Y3LuNi4Sb4 (P-43m)
functional: PBEsol
volume: 20.3 Å³ per atom

strontium ruthenium arsenide SrRu₂As₂ (#139)
functional: PET-OMat-S (machine-learned potential)
volume: 20.2 Å³ per atom

LaB2O4Cl (P-1)
functional: r2SCAN
volume: 13.5 Å³ per atom
experimental value: volume 13.53 Å³/atom (diffraction)

PaSO (F-43m)
functional: r2SCAN
volume: 18.2 Å³ per atom

cubic palladium diselenide
functional: PET-OMAD-S (machine-learned potential)
volume: 19.4 Å³ per atom
experimental value: PdSe2 (Pbca): volume 21.20 Å³/atom (diffraction)

omega-phase titanium
functional: PBE
volume: 17.1 Å³ per atom
experimental value: Ti (P63/mmc): volume 17.66 Å³/atom (diffraction)

lead titanium tin oxide Pb₂TiSnO₆ (#99)
functional: MACE-MPA-0 (machine-learned potential)
volume: 13.6 Å³ per atom

Al3GaN2As2 (Cmm2)
functional: PBE
volume: 16.3 Å³ per atom